| Crystal | Space group | Functional | Compression modulus [GPa] | observed |
|---|---|---|---|---|
| tetragonal MgHgSn2P4 | #82 | r²SCAN+rVV10 | 67 | - |
| tetragonal CuBe2GaTe4 | #82 | r²SCAN+rVV10 | 60 | - |
| orthorhombic Ca2GeSe4 | #62 | r²SCAN+rVV10 | 39 | - |
| alpha-lithium iridate | - | r2SCAN meta-GGA | 134 | bulk modulus 106 GPa (single crystal, synchrotron single-crystal XRD to 3.8 GPa) |
| rhombohedral Nb6Co3NiSi2 | #166 | r2SCAN meta-GGA | 201 | - |
| rhombohedral Sr5Pt2Ag2Sb4Cl2 | #166 | r2SCAN meta-GGA | 50 | - |
| cubic Y4BiSb3 | #221 | r2SCAN meta-GGA | 62 | - |
| rhombohedral Pd2Sc2Se3 | #166 | r2SCAN meta-GGA | 92 | - |
| VW3C2 | Pc | r2SCAN meta-GGA | 331 | - |
| Al23VTe13S23 | P1 | r2SCAN meta-GGA | 30 | - |
| monoclinic barium trifluoromethanesulfonate | #15 | r²SCAN+rVV10 | 16 | - |
| α-VTeO4 | P21/c | r²SCAN+U+rVV10 | 46 | - |
| rock salt scandium(II) oxide | - | DFT (PBEsol) | 196 | - |
| Cs3GaNb4W4O24 | P1 | r²SCAN+U | 96 | - |
| alpha-Bi2O3 | P21/c | r2SCAN meta-GGA | 54 | bulk modulus 85.4 GPa (alpha, monoclinic, powder, 300 K, high-pressure synchrotron XRD) |
| trigonal ReN2H | #156 | r²SCAN+rVV10 | 179 | - |
| monoclinic WNiPt | #11 | r2SCAN meta-GGA | 293 | - |
| monoclinic Cu2CdGeO4 | #15 | r2SCAN meta-GGA | 149 | - |
| TaMnGa4Al2 | P4/mmm | r2SCAN meta-GGA | 109 | - |
| Ba2Pa2O7 | Fd-3m | r²SCAN+rVV10 | 117 | - |
| YNiO3 | P21/c | r²SCAN+U | 191 | - |
| monoclinic Ca2Ni3O8 | #12 | r²SCAN+U+rVV10 | 151 | - |
| monoclinic KSc3O5 | #12 | r²SCAN+rVV10 | 103 | - |
| beta-NdIr2Si2 | - | r2SCAN meta-GGA | 186 | - |